{"compound": "VMnH4", "space_group": "P4/mmm", "method": "r²SCAN", "net magnetic moment μ [Bohr magnetons per atom]": 0.00}
{"compound": "Cu3NiO4", "space_group": "No. 2", "method": "r2SCAN+U", "net magnetic moment μ [Bohr magnetons per atom]": 0.00}
{"compound": "SrI2Br4", "space_group": "I41/a", "method": "HSE06", "calculated E_gap [eV]": 2.02}
{"compound": "LiCoVO4", "space_group": "No. 15", "experiment": "LiCoVO4 (spinel, Fd-3m): density 4.238 g/cm³ (X-ray density)", "method": "r2SCAN+U", "D_calc [g/cm³]": 4.27}
{"compound": "InMo3F12", "space_group": "No. 14", "method": "r²SCAN", "E_f [eV per atom]": -2.66}
{"compound": "Sr2Nb2O5", "space_group": "No. 123", "method": "r²SCAN", "highest magnetic moment on any atom [Bohr magnetons]": 0.26, "saturation magnetization [T]": 0.07, "absolute spin polarisation at the Fermi level [%]": 42, "energy advantage of parallel spin alignment over the best alternative arrangement [meV per magnetic atom]": 35}
{"compound": "Be5SiB2C", "space_group": "I-4m2", "method": "r²SCAN", "D_calc [g/cm³]": 2.47, "E_hull (compound itself excluded from the hull) [meV/atom]": 57, "E_coh per atom [eV per atom]": 4.93}
{"compound": "Ti5W3In2", "space_group": "Cmmm", "method": "r²SCAN", "E_f [eV per atom]": -0.15}
{"compound": "Be2SiON2", "space_group": "I-4m2", "method": "r²SCAN", "mean atomic volume [Å³/atom]": 7.8}
{"compound": "Y2TaS5", "space_group": "P-1", "method": "r2SCAN+rVV10", "mean atomic volume [Å³/atom]": 23.6}
{"compound": "Cu3ScO3", "space_group": "P63/mcm", "method": "r²SCAN", "E_f [eV per atom]": -1.45}
{"compound": "Ca4MgNiSi2", "space_group": "No. 140", "method": "r²SCAN", "G [GPa]": 30, "tensile modulus [GPa]": 75}
{"compound": "FePdAs", "space_group": "No. 129", "method": "PBEsol", "E_f [eV per atom]": -0.27}
{"compound": "Be2(BO3)F", "space_group": "No. 155", "method": "r²SCAN", "net magnetic moment μ [Bohr magnetons per atom]": 0.00}
{"compound": "NiTi2V2N3", "space_group": "No. 59", "method": "r²SCAN", "E_f [eV per atom]": -1.30}
{"compound": "CaAl2TaS6", "space_group": "No. 10", "method": "r²SCAN", "D_calc [g/cm³]": 3.65, "E_hull (compound itself excluded from the hull) [meV/atom]": 87, "E_coh per atom [eV per atom]": 4.91}
{"compound": "Mg2CdTe3", "space_group": "No. 9", "method": "HSE06", "calculated E_gap [eV]": 2.71}
{"compound": "Zr6SnSi2", "space_group": "I4/mcm", "method": "r²SCAN", "E_f [eV per atom]": -0.71}
{"compound": "Mn3Si", "space_group": "No. 107", "experiment": "Mn3Si (Fm-3m): volume 11.67 Å³/atom (diffraction)", "method": "r²SCAN", "mean atomic volume [Å³/atom]": 12.6}
{"compound": "Ba3Fe2ZrTi2Ge2N6", "space_group": "P4/nmm", "method": "PBEsol", "calculated E_gap [eV]": 0.00}
{"compound": "LiB2CN", "space_group": "No. 62", "method": "r²SCAN", "bulk modulus [GPa]": 247}
{"compound": "Ge2NbO6", "space_group": "P21/c", "method": "r²SCAN", "E_f [eV per atom]": -2.06}
{"compound": "Pd2TiO4", "space_group": "No. 10", "method": "HSE06", "calculated E_gap [eV]": 1.10}
{"compound": "La4SbO4I(1 3 1) surface", "space_group": "No. 65", "method": "r2SCAN+D4", "surface energy per unit area [J/m²]": 0.75}
{"compound": "Mg2WSe4", "space_group": "No. 115", "method": "r2SCAN+rVV10", "D_calc [g/cm³]": 5.77, "E_hull (compound itself excluded from the hull) [meV/atom]": 277, "E_coh per atom [eV per atom]": 4.09, "electronic density of states at the Fermi level N(EF) [per eV per atom]": 0.43}
{"compound": "antifluorite K2O", "space_group": "Fm-3m", "experiment": "volume 22.22 Å³/atom (diffraction)", "method": "r²SCAN", "mean atomic volume [Å³/atom]": 21.5}
{"compound": "Cs2KAs(1 0 0) surface", "space_group": "No. 216", "method": "r²SCAN", "surface energy per unit area [J/m²]": 0.21}
{"compound": "CuHg3AlO5", "space_group": "P21", "method": "r2SCAN+rVV10", "net magnetic moment μ [Bohr magnetons per atom]": 0.00}
{"compound": "Fe3Ni24AlSi4(1 0 0) surface", "space_group": "No. 221", "method": "r²SCAN", "surface energy per unit area [J/m²]": 2.50}
{"compound": "HfFe4Si2(0 2 1) surface", "space_group": "No. 58", "method": "r²SCAN", "electron work function [eV]": 4.25}
{"compound": "Nb3Al3C", "space_group": "No. 227", "method": "r²SCAN", "bulk modulus [GPa]": 188}
{"compound": "MgBe7S8", "space_group": "No. 5", "method": "r²SCAN", "D_calc [g/cm³]": 2.33, "E_hull (compound itself excluded from the hull) [meV/atom]": 39, "E_coh per atom [eV per atom]": 4.49}